Computed values

Y4PSe3 in Pm-3m, on the lattice of Y4PS3 by DFT-PBEsol -> bulk modulus 135 GPa
Ge2BiSb3Te8 in Cm by DFT (r2SCAN) -> volume 31.1 Å³ per atom
FeCoNi2B2 in Fmm2 by MACE-MPA-0 (machine-learned potential) -> bulk modulus 243 GPa
In4AsSb3 in Cm by DFT-PBEsol -> mean distance from the As site to its 4 nearest neighbours 2.677 Å
MoSe2, sheet, +0.75% biaxial strain in its plane by DFT (r2SCAN) -> mean electron mass 0.47 electron masses
TiSSe in P3m1 by rev-vdW-DF2 -> volume 20.5 Å³ per atom
Li2TiO3 in C2/m, C2/m order with 50% unlike pairs by DFT-PBE -> density 3.363 g/cm³, mean distance to the nearest neighbour 2.009 Å [expt.: Li2TiO3 (C2/c): density 3.42 g/cm³]
AlN, sheet by DFT (r2SCAN) -> ionization potential 5.55 eV
Bi2SSeTe, sheet, -1.5% biaxial strain in its plane by PET-OMat-S (machine-learned potential) (remark: without LO-TO splitting) -> top optical phonon 226 cm⁻¹
Al2Mo in P4/mmm by WC -> density of states within about 0.4 eV of the Fermi level 0.460 states/eV per atom
Ba3ZrTi2O9 in Pmm2, +2% uniaxial strain along [001] by DFT-PBEsol -> volume 13.6 Å³ per atom
SrAl2Ge2 in P-3m1 by DFT-PBE -> density 4.022 g/cm³, mean distance to the nearest neighbour 2.709 Å, lattice constant a 4.268 Å, lattice constant c 7.506 Å, mean distance from the Ge site to its 4 nearest neighbours 2.601 Å [expt.: a = 4.225, c = 7.448 Å (trigonal CaAl2Si2-type, 300 K, powder X-ray diffraction)]
BaPd2Sb2 in P4/mmm by DFT (r2SCAN) -> volume 25.9 Å³ per atom
CuMo3 in R-3m by SevenNet-0 (machine-learned potential) -> elastic constant C11 289.3 GPa, elastic constant C12 278.1 GPa, elastic constant C13 173.2 GPa, elastic constant C33 331.7 GPa, elastic constant C44 27.02 GPa
Cd2Zn2Se3Te in Pmm2 by GLLB-SC (remark: doubtful) -> hole mass (harmonic mean over directions) 0.242 m_e
CdZnSSe in P3m1, on the lattice of HgZnSSe by CHGNet 0.3.0+D3(BJ) (machine-learned potential) (remark: without LO-TO splitting) -> top optical phonon 245 cm⁻¹